DFT results

HSE03 gives a sheet of CoCl2 (-1.5% uniaxial strain along a shortest lattice vector) an electron affinity of 4.1 eV. DFT (PBE) gives Ga2AlP2As (P3m1) (-3.6% biaxial strain in the (0001) plane) an electron effective mass of 0.34 m₀. DFT (PBE) gives TiZrBa2O6 (Amm2) ((100) in-plane biaxial strain of +2%) a length of lattice vector a of 8.040 Å, a b-axis length of 6.035 Å, a lattice constant c of 6.084 Å, a mass per unit volume of 5.734 g/cc, an average nearest-neighbor distance ⟨dNN⟩ of 2.129 Å and a d_max from Ba to its first coordination shell of 3.269 Å. PBE+D3(BJ) gives Bi2Sb2Se3Te3 (Cm) ((001) in-plane biaxial strain of +1.5%) a total energy per atom referenced to zero strain of 2.354 meV atom⁻¹ and an avg. in-plane stress (+ = tension) of 0.832 GPa. PET-OMat-S (machine-learned potential) predicts that Al3SbAs2 (P3m1) ([11-20]–[1-100] shear strain: +4.5%) (remark: without LO-TO splitting) has a maximum zone-center phonon frequency (no LO-TO splitting) of 354 cm^-1. DFT (PBEsol) gives AlFeCo2 (Cmcm) a magnetization M of 1.2 μB/atom. When AlFeCo2 (Heusler, Fm-3m) is measured, the saturation moment per atom is 1.3 μB. DFT-LDA predicts that Al3YN4 (Cm) has a calculated E_gap of 2.5 eV. DFT (PBEsol) gives TaWSi4 (Cmmm) a DOS within ~0.2 eV of EF of 0.240 states/eV per atom. GW (G₀W₀@PBEsol) gives tausonite (TiSrO3) a calculated E_gap of 3.3 eV. Experimentally, it has a band gap of 3.2 eV (cubic perovskite). MACE-MPA-0 (machine-learned potential) gives TiY3O6 (P-62m) ((0001) in-plane biaxial strain of +1.5%) a mean atomic volume of 18 Å³ per atom. PET-OMat-S (machine-learned potential) gives Ge3Si3N8 (C2) (uniaxial [001] strain of -3%) a mean atomic volume of 11 Å³ per atom. MACE-MPA-0+D3(BJ) (machine-learned potential) gives Ge2SiN4 (I-42d) (+3% uniaxial strain along [100], other dimensions held) a total energy per atom referenced to zero strain of 8.968 meV atom⁻¹ and a tension-positive uniaxial stress of 8.649 GPa. DFT-LDA predicts that a sheet of VHfS4 (uniaxial ΔL/L0 = +1.6% along the in-plane direction orthogonal to a shortest lattice vector) has a magnetization M of 0.2 μB/atom. vdW-DF-C09 predicts that WTiO5 (Amm2) ((001) in-plane biaxial strain of -2.4%) has a mean atomic volume of 13 Å³ per atom. DFT (PBE) predicts that alpha-PbO2-type SnO2 (Pbcn) (remark: doubtful) has a calculated E_gap of 1.1 eV. As measured, SnO2 (Pbcn) has a band gap of 3.74 eV (film, optical transmission). revPBE predicts that ScN (Fm-3m) (P = 9 GPa) has a total DOS at the Fermi energy of 0.016 states/eV per atom. r2SCAN meta-GGA gives Ti3HfO8 (C222) an electron effective mass of 0.73 m₀. PBE+D3(BJ) predicts that SiO2 (P6222) (uniaxial [0001] strain of +2%) (remark: doubtful) has a direction-averaged hole mass mh (harmonic mean) of 2.535 m₀. PET-OMAD-S+D3(BJ) (machine-learned potential) predicts that In6PAs4Sb (Pm) has a Debye temperature derived from elastic moduli of 225.6 K. PBE+D3(BJ) predicts that In2Te3 (Imm2) (uniaxial [001] strain of +2%) has a calculated E_gap of 0.0 eV. In the lab, unstrained In2Te3 (F-43m) shows a band gap of 1.0 eV (298 K). DFT (PBEsol) predicts that RuPtS4 (Cmmm) (at 3 GPa) has a length of lattice vector a of 7.440 Å, a b-axis length of 7.485 Å, a lattice constant c of 3.695 Å, a mass per unit volume of 6.849 g/cc, an average nearest-neighbor distance ⟨dNN⟩ of 2.300 Å and a shortest Ru–X distance (X in the first shell) of 2.281 Å. SevenNet-l3i5 (machine-learned potential) gives HfPtNi2Si4 (Pm) (remark: doubtful: it relaxed to a cell whose proportions differ from the given one's by over 8%) an enthalpy of formation of -0.5 eV/atom. PET-OMAD-S (machine-learned potential) gives Sc5InN6 (C2/m) (-0.8% biaxial strain in the (001) plane) a total energy per atom referenced to zero strain of 1.931 meV atom⁻¹ and an avg. in-plane stress (+ = tension) of -3.448 GPa. PET-OMat-S (machine-learned potential) predicts that MnNiPI (P3m1) has an enthalpy of formation of -0.1 eV/atom.